Simulation summary

- Cu₂PtSc₃ (P3̄m1): a learned potential, harmonic, on a structure that the potential relaxed and DFT didn't lowest optical phonon at Γ (negative if imaginary) by a learned potential 59 cm⁻¹, highest phonon at Γ without the LO shift by a learned potential 259 cm⁻¹, lowest phonon among the waves that double the cell (negative if imaginary) by a learned potential 33 cm⁻¹, most imaginary phonon (negative, or 0 if there is none) by a learned potential 0 cm⁻¹, top of the phonon spectrum by a learned potential 278 cm⁻¹, mean phonon frequency by a learned potential 151 cm⁻¹
- Ge3SbTe6 (P21/m), (10-1) surface: r2SCAN+rVV10 surface energy 0.25 J/m²
- ikunolite (Bi₄S₃) (R3̄m), (0001) face: r2SCAN+rVV10 surface energy 0.19 J/m²
- CaFMnP(110) surface (P4/nmm): r²SCAN (remark: may be polar) surface energy 1.72 J/m²
- Dy₂Mn₁₂P₇ (P6̄): r²SCAN bulk modulus 89 GPa
- Al₂BrGaK₄O₁₂Si₃(111̄) surface (Cc): r²SCAN surface energy 0.91 J/m²
- PtS₅Y₆ (C2/m): phonons alone in r2SCAN, at 300 K mean free path of electrons at 300 K in r2SCAN 8.0 nm
- AgGa₂LiTe₄(102) surface (I4̄): r²SCAN surface energy 0.34 J/m²
- AsBiGa₂ (P4̄m2): r2SCAN+rVV10 volume 26.8 Å³ per atom
- 1T-Te₂Zr: optB86b-vdW volume 29.7 Å³ per atom
- H₃Nb₄S₆Se₂ (P6̄m2): r2SCAN+rVV10 plasma frequency along b 1.04 eV, plasma frequency along c 0.14 eV, highest plasma frequency of any direction 1.04 eV
- ZrOS (P213): r²SCAN shear modulus 58 GPa, Young's modulus 154 GPa
- pyrochlore Gd₂O₇Sn₂: r²SCAN bulk modulus 184 GPa [lab value: bulk modulus 193 GPa (polycrystal, ultrasonic resonance)]
- Mg6GeO8 (Fm-3m): r²SCAN bulk modulus 151 GPa
- Ca₃YZn₄(104) surface (P4/mmm): r²SCAN work function 3.22 eV
- Co7Al3 (P4/mmm): r²SCAN spin polarisation of the current, negative for the minority spin 47 %, lowest plasma frequency of any direction 3.36 eV, highest plasma frequency of any direction 4.51 eV, resistivity times mean free path 12.8 10⁻¹⁶ Ω m², resistivity times mean free path, along the best axis 10.1 10⁻¹⁶ Ω m², resistivity times mean free path, along the worst axis 27.4 10⁻¹⁶ Ω m²